Sc4SiGeS2 in #119 was studied in PET-OMat-S (machine-learned potential), where its bulk modulus equals 80 GPa.
AlLaPt in #129 was studied in PBEsol, where its elastic constant C33 equals 83.25 GPa, its elastic constant C44 equals 21.48 GPa, its Drude plasma energy (mean over directions) equals 4.156 eV, its Drude plasma energy (in the basal plane) equals 4.473 eV, its Drude plasma energy (along c) equals 3.436 eV and its resistivity times mean free path, ρλ (mean over directions) equals 13.74 10⁻¹⁶ Ω m².
PCl3 in #173 (under an applied pressure of 1.5 GPa) was studied in PBEsol+D3(BJ), where its calculated band gap equals 3.0 eV.
Rb2TeO4 in I4/mmm was studied in mBEEF, where its electron effective mass equals 0.73 electron masses.
Within r2SCAN+rVV10, NiO2F2 in #2 (uniaxially strained by +2.4% along [010]) is found to have an energy relative to the unstrained cell of 1.633 meV/atom and a uniaxial stress, positive in tension of 2.014 GPa.
Within HSE06, AgTeF6 in #225 ((111) plane strained biaxially by +2.4%, remaining dimensions unchanged) (remark: without LO-TO splitting) is found to have a highest zone-center phonon of 498 cm⁻¹.
RhSn2 in #225 was studied in N12, where its elastic constant C44 equals 34.92 GPa, its Poisson's ratio (Hill average) equals 0.351, its longitudinal speed of sound in a polycrystal equals 4.203 km/s, its transverse speed of sound in a polycrystal equals 2.012 km/s and its elastic Debye temperature equals 243.9 K.
D1a MoNi4 was studied in r2SCAN, where its resistivity from phonons at 300 K (in the basal plane) equals 38.75 μΩ cm, its resistivity from phonons at 300 K (along c) equals 26.50 μΩ cm, its electron-phonon coupling constant λ equals 0.317 and its electrons' mean free path at 300 K equals 3.764 nm. Measurements on it find a resistivity of 48 μΩ cm (298 K).
Within PBEsol, Cr3Si-type Ta3Pt is found to have a highest zone-centre vibration of the computed cell of 233.5 cm⁻¹, a Poisson's ratio (Hill average) of 0.312, a longitudinal speed of sound in a polycrystal of 4.593 km/s, a transverse speed of sound in a polycrystal of 2.401 km/s and an elastic Debye temperature of 311.4 K.
Within r2SCAN+D3(BJ), Sn3TeS2Se3 in #156 is found to have a density of states within about 0.2 eV of the Fermi level of 0.141 states/eV per atom.
Ti2Pt2Cu2InAl in #115 was studied in MACE-MPA-0 (machine-learned potential) (remark: without LO-TO splitting), where its highest zone-center phonon equals 301 cm⁻¹.
ZnMoN2 in #186 ((10-10)-plane biaxial strain: +1%) was studied in r2SCAN+rVV10, where its volume equals 11 Å³ per atom.
rutile-type WO2 was studied in PET-OMAD-S (machine-learned potential), where its volume equals 11 Å³ per atom. In experiments on WO2 (P21/c), the volume is 11.09 Å³/atom (diffraction).
ScNi4Sb in #216 was studied in r2SCAN+rVV10, where its formation energy equals -0.4 eV per atom.
Within PET-OMAD-S+D3(BJ) (machine-learned potential), Y4Te3SeS3 in C2 is found to have a volume of 26 Å³ per atom.
Within PET-OMat-S (machine-learned potential), Sc2S in #129 ((100)-plane biaxial strain: +1.5%) is found to have a lowest optical phonon at the zone centre (negative if imaginary) of 87.36 cm⁻¹.
Within r2SCAN-L, ZrZn3 in #221 (remark: doubtful: it includes the strain energy of another functional's geometry) is found to have a formation energy of -0.3 eV per atom.
Within PBEsol, BaAuZn2Sn in #107 is found to have a bulk modulus of 63 GPa.
Cd2SnO4 in #55 (uniaxially strained by +2.25% along [001]) was studied in optB88-vdW, where its calculated band gap equals 0.6 eV.
Within r2SCAN+rVV10, MnTe2 in #164 (in the VTe2 lattice) is found to have a density of states within about 0.2 eV of the Fermi level of 0.418 states/eV per atom, a mean Fermi velocity of 6.221 10⁵ m/s, a spin polarisation near the Fermi level of 71.68 % and a largest spin moment on one atom of 3.564 μB. Experimentally, unstrained MnTe2 (pyrite, Pa-3) has an ordered moment of 5 μB (for Mn).
Within HSE06, TiMoCu in #129 ((100) plane strained biaxially by +1.5%, remaining dimensions unchanged) is found to have a calculated band gap of 0.0 eV.
Sr2Ni3 in Immm was studied in PBEsol, where its bulk modulus equals 60 GPa.
ScCd3AlO6 in #160 (under an applied pressure of 8 GPa) was studied in PBEsol, where its calculated band gap equals 0.6 eV.
AlBN2 in #8 ((010)-plane biaxial strain: -0.5%) was studied in optB88-vdW, where its calculated smallest direct gap equals 2.935 eV.
Within r2SCAN, LiSbTe2 in #166 is found to have a lowest optical phonon at the zone centre (negative if imaginary) of 18.32 cm⁻¹.
Within r2SCAN, La2B2O4SeS in #8 is found to have a density of 3.558 g/cm³, a mean distance to the nearest neighbour of 1.880 Å, a lattice constant a of 17.74 Å, a lattice constant b of 5.798 Å, a lattice constant c of 4.306 Å and a β of the conventional cell of 90.05 °.
Within PET-OMat-S (machine-learned potential), Ba2N2H in #15 is found to have a lowest optical phonon at the zone centre (negative if imaginary) of 59.51 cm⁻¹.
HfSnS2Se2 in #8 (uniaxially strained by -3% along [001]) was studied in r2SCAN+D3(BJ)-ATM, where its volume equals 24 Å³ per atom.
Within r2SCAN, SrHf2Pt2 in #139 is found to have a volume of 23 Å³ per atom.
Within SevenNet-l3i5 (machine-learned potential), NiAlGe in #216 (remark: without LO-TO splitting) is found to have a highest zone-center phonon of 278 cm⁻¹.
AgAlSe2 in #115 was studied in PBEsol, where its volume equals 24 Å³ per atom. Experimentally, AgAlSe2 (I-42d) has a volume of 23.83 Å³/atom (diffraction).
Within r2SCAN, RbLiMg3O4 in #8 is found to have an electron effective mass of 0.39 electron masses.